DFT results

## tetragonal gallium monoarsenide (GaAs) (P42/mnm)
PET-OMat-S (machine-learned potential) results
volume: 25.2 Å³/atom
experiment: GaAs (F-43m): volume = 22.59 Å³/atom (diffraction)